Computed values

In the lab, Cu2S (P43212) shows a volume of 15.02 Å³/atom (diffraction). Within r2SCAN+rVV10, Cu2S (space group P21/c, No. 14) is found to have a volume of 14 Å3/atom.